MACE-MPA-0 (machine-learned potential) gives NiCO3 in No. 167 (+1% [1-100] uniaxial strain) (remark: not the ground state) a volume of 9.2 Å^3/atom. Experiment gives unstrained NiCO3 (R-3c) a volume of 8.98 Å³/atom (diffraction).
r2SCAN+rVV10 predicts that CrPdS4 in No. 10 has a heat of formation of -0.55 eV/atom.
GGA-PBEsol gives V6ZrHfGe4 in No. 38 (biaxially strained by -2.4% in the (001) plane) (remark: doubtful: the average over energy may be far from the value at the Fermi level itself, and can even change the other way) a DOS within ~0.4 eV of EF of 0.533 states/eV per atom.
r²SCAN predicts that TiMn2S4 in No. 8 (biaxially strained by -0.8% in the (001) plane) has a magnetic moment of 1.41 μ_B/atom.